{"compound": "CaGa2N2", "space_group": "R-3m, no. 166", "method": "HSE06", "theoretical minimum direct energy gap [eV]": 2.35}
{"compound": "Cs3Sb7", "space_group": "R3m, no. 160", "method": "HSEsol", "theoretical minimum direct energy gap [eV]": 1.85, "crystal density [g/cm^3]": 4.49}
{"compound": "AgNiF3", "space_group": "P-31m, no. 162", "method": "r2SCAN+U", "theoretical minimum direct energy gap [eV]": 2.22}
{"compound": "KCuS", "space_group": "Pnma", "method": "HSE06", "theoretical minimum direct energy gap [eV]": 3.00}
{"compound": "R-Nb2O5", "space_group": "C2/m", "method": "HSE06", "theoretical minimum direct energy gap [eV]": 4.54, "crystal density [g/cm^3]": 4.53, "decomposition energy (negative if stable) [meV per atom]": -74, "expt.": "Nb2O5 (orthorhombic, Pbam): band gap 3.5 eV; Nb2O5 (phase not stated): density 4.47 g/cm³"}
{"compound": "Be2BrF3", "space_group": "P21", "method": "HSE06", "theoretical minimum direct energy gap [eV]": 7.08}
{"compound": "Ba2Sr3O5", "space_group": "I4/mmm", "method": "HSE06", "theoretical minimum direct energy gap [eV]": 3.60}
{"compound": "VTcI6", "space_group": "Cc", "method": "r2SCAN+rVV10", "theoretical minimum direct energy gap [eV]": 0.69}
{"compound": "FeIn2O4(OH)", "space_group": "P3m1", "method": "r2SCAN", "theoretical minimum direct energy gap [eV]": 1.44}
{"compound": "As2TeSe2", "space_group": "Cm, no. 8", "method": "HSE06", "theoretical minimum direct energy gap [eV]": 1.28}
{"compound": "ordered Ga0.25Al0.75N", "space_group": "Pmn2_1, no. 31", "method": "HSE06", "theoretical minimum direct energy gap [eV]": 4.97, "expt.": "Ga0.25Al0.75N (alloy, wurtzite, P63mc): band gap 5.25 eV (film, 300 K, deep-UV photoluminescence)"}
{"compound": "SrMg2P2", "space_group": "P-3m1, no. 164", "method": "r2SCANh", "theoretical minimum direct energy gap [eV]": 3.11, "crystal density [g/cm^3]": 2.84, "decomposition energy (negative if stable) [meV per atom]": -127}
{"compound": "perovskite-type rubidium niobate", "space_group": "Amm2, no. 38", "method": "HSE06", "theoretical minimum direct energy gap [eV]": 4.66}
{"compound": "pyrite-type cobalt phosphosulfide", "method": "HSE06", "theoretical minimum direct energy gap [eV]": 2.47}
{"compound": "K2PaF7 (potassium heptafluoroprotactinate(V))", "space_group": "C2/c, no. 15", "method": "HSE06", "theoretical minimum direct energy gap [eV]": 6.36}
{"compound": "NaBaVO4 (sodium barium orthovanadate)", "space_group": "P3m1, no. 156", "method": "HSE06", "theoretical minimum direct energy gap [eV]": 5.46}